- orthorhombic Pb₂HfGeO₈ (Pmmm, no. 47): PET-MAD-S 1.6 (machine-learned potential) (remark: without LO-TO splitting) ω_max(Γ) 784 cm⁻¹
- monoclinic NaCs₃Fr₂H₆ (Cm, no. 8): HISS electron band mass 0.45 mₑ
- tetragonal SnCdS₂ (P4/mmm, no. 123): r2SCAN density 5.509 g/cm³, ⟨d_NN⟩ 2.809 Å, a-axis lattice constant 3.980 Å, unit cell dimension c 5.618 Å, mean distance d_avg of the 6 nearest atoms from the Sn site 2.812 Å
- rhombohedral Mo₄S₇Te (R3m, no. 160): r2SCAN (remark: without LO-TO splitting) ω_max(Γ) 441 cm⁻¹
- orthorhombic Ta₂O₅ (Pmmn, no. 59), at 5 GPa: PBEsol lowest optical phonon frequency at Γ (imaginary shown as negative) -34.17 cm⁻¹
- NiAs-type SnIr (P6₃/mmc, no. 194): HSE06 lowest optical phonon frequency at Γ (imaginary shown as negative) 106.9 cm⁻¹
- rhombohedral HgCdSe₂ (R3m, no. 160): SCAN cell volume per atom 28.9 A^3/atom
- rhombohedral CaKI₃ (R-3, no. 148): r2SCAN+rVV10 cell volume per atom 43.8 A^3/atom
- monoclinic AuCs₄I₂Cl (P2/m, no. 10): r2SCAN largest normal-mode wavenumber at the simulation cell's Brillouin-zone center 95.40 cm⁻¹
- orthorhombic TaAsSe (Pbcm, no. 57): LDA (remark: doubtful: it includes the strain energy of another functional's geometry) E_f -0.43 eV/atom
- tetragonal SnGaAuS₄ (I-4, no. 82): HSE06 electron band mass 0.21 mₑ
- Cu2ZnPbSe4 (I-4), at 2 GPa: PET-OMat-S (machine-learned potential) lowest optical phonon frequency at Γ (imaginary shown as negative) 55.56 cm⁻¹
- Ba3GeO5 (P-43m): BLYP lowest optical phonon frequency at Γ (imaginary shown as negative) 68.14 cm⁻¹, orientationally averaged electronic relative permittivity ε_r,∞ 3.543, directionally averaged long-wavelength refractive index 1.882, birefringence (n_e − n_o) 0.000; vs measured: Ba3GeO5 (tetragonal): refractive index = 1.9 (at 589 nm, least principal value)
- Ca2Au3Ga (Pmm2): HSE06 cell volume per atom 22.9 A^3/atom
- tetragonal Zn₃SeTe₂ (I-4m2, no. 119): PBEsol electron band mass 0.08 mₑ
- tetragonal La₂CaGeO (P4/mmm, no. 123): PBEsol (remark: without LO-TO splitting) ω_max(Γ) 397 cm⁻¹
- Ag2B (P63/mmc): AM05 calculated band gap 0.00 eV
- monoclinic InSe: r2SCAN50 calculated band gap 3.77 eV; vs measured: InSe (phase not stated): band gap = 1.26 eV
- 1T-NbTe2 (P-3m1): HSEsol D(E) averaged from about 0.4 eV below to about 0.4 eV above E_F 0.511 states/eV per atom
- rhombohedral GaMn₃Hf₂ (R-3m, no. 166), (0001) biaxial strain, ε = +1%: PET-OMat-S (machine-learned potential) lowest optical phonon frequency at Γ (imaginary shown as negative) 115.5 cm⁻¹
- hexagonal PdRuNb (P6₃/mmc, no. 194): WC D(E) averaged from about 0.2 eV below to about 0.2 eV above E_F 0.705 states/eV per atom
- PbHg2ZnTeS3 (Pmm2): PET-MAD-S 1.6+D3(BJ) (machine-learned potential) cell volume per atom 28.1 A^3/atom
- NiCN2 (P-6m2), at 4 GPa: PET-OMat-S (machine-learned potential) cell volume per atom 9.6 A^3/atom; vs measured: NiCN2 (P63/mmc) at ambient pressure: volume = 9.98 Å³/atom (293 K, diffraction)
- tetragonal Ru₃V₂ (I4/mmm, no. 139): PET-OMat-S (machine-learned potential) elastic constant C44 78.85 GPa, VRH Poisson's ratio 0.327, polycrystalline longitudinal elastic wave velocity v_l 6.011 km/s, polycrystalline shear wave velocity 3.046 km/s, Debye temperature derived from elastic moduli 423.3 K
- orthorhombic Ir₂MoTi₃ (Cmmm, no. 65): HISS compression modulus 252 GPa
- tetragonal MgBaO₂ (P4/mmm, no. 123): vdW-DF2 (remark: doubtful: the cell and its end members may not have kept one structure) alloy formation enthalpy from the Fm-3m parent compounds MgO and BaO 615.2 meV atom⁻¹
- tetragonal AgCuSr₂ (P4/mmm, no. 123): PET-OMAD-S (machine-learned potential) elastic constant C44 16.96 GPa, VRH Poisson's ratio 0.275, polycrystalline longitudinal elastic wave velocity v_l 3.175 km/s, polycrystalline shear wave velocity 1.770 km/s, Debye temperature derived from elastic moduli 196.1 K
- cubic SnInCu (F-43m, no. 216): PET-OMat-S (machine-learned potential) polycrystalline longitudinal elastic wave velocity v_l 3.424 km/s, polycrystalline shear wave velocity 1.587 km/s, Debye temperature derived from elastic moduli 190.0 K
- trigonal Ni₄CaS₂O₆ (P-3m1, no. 164): PBEsol (remark: doubtful) cell volume per atom 12.1 A^3/atom
- tetragonal CuYOSe (P4/nmm, no. 129), at 2.5 GPa: HSE06 calculated band gap 2.56 eV; vs measured: CuYOSe (P4/nmm) at ambient pressure: optical gap = 2.58 eV (polycrystal, bulk)
- tetragonal Mn₂GeSe₄ (I-42m, no. 121): PBEsol (remark: without LO-TO splitting) ω_max(Γ) 255 cm⁻¹
- K2Li2SnTe4 (C222): PBEsol E_f -0.75 eV/atom